Simulation summary

PBE+U predicts that EuTl4Te3 in I4/mcm, No. 140 has a volume per atom of 34 Å³ per atom.
PET-OMAD-S (machine-learned potential) gives ordered In0.5Al0.25Ga0.25Sb in P3m1, No. 156 a volume per atom of 32 Å³ per atom.
In experiments on V3S4 (P63/m), the volume is 16.89 Å³/atom (100 K, diffraction). r²SCAN predicts that trivanadium tetrasulfide in P63/m, No. 176 has a volume per atom of 17 Å³ per atom.
PET-MAD-S 1.6 (machine-learned potential) predicts that Sc3Y3AlN7 in Cm, No. 8 has a volume per atom of 12 Å³ per atom.
r²SCAN predicts that ordered Sn0.5Si1.5GeC in Cmm2, No. 35 (external pressure of 2.5 GPa) has a volume per atom of 16 Å³ per atom.
GGA-PBEsol gives CoNiGeSi in Pmmm, No. 47 a volume per atom of 11 Å³ per atom.
SevenNet-l3i5+D3(BJ) (machine-learned potential) predicts that WSTe in P63mc, No. 186 (40% unlike-species pairs, P3m1 ordering) has a volume per atom of 21 Å³ per atom.
PET-OMat-S (machine-learned potential) predicts that MnCoGe in P63/mmc, No. 194 (-1% (0001) biaxial strain) has a volume per atom of 12 Å³ per atom.
rigid-ion Morse (force field) gives ordered Mg2Zr0.5Ti0.5O4 in C2/m, No. 12 a volume per atom of 12 Å³ per atom.
DFT-LDA predicts that AgCuPdSn in F-43m, No. 216 has a volume per atom of 15 Å³ per atom.
DFT-LDA predicts that ordered Sn0.5Ge0.5 in I-4m2, No. 119 (external pressure of 4 GPa) has a volume per atom of 21 Å³ per atom.
PET-OMat-S (machine-learned potential) predicts that MgGa2GeN4 in I-4, No. 82 (-0.75% (001) biaxial strain) has a volume per atom of 12 Å³ per atom.
r²SCAN+D3(BJ) predicts that HfSn3S8 in P-4m2, No. 115 has a volume per atom of 22 Å³ per atom.
r²SCAN gives ZrSi2O6 in C222, No. 21 (external pressure of 2 GPa) a volume per atom of 17 Å³ per atom.
GGA-PBEsol predicts that NaBrF in I4/mmm, No. 139 has a volume per atom of 19 Å³ per atom.
GGA-PBEsol gives Pd3Pt3Si2 in Pmmm, No. 47 a volume per atom of 14 Å³ per atom.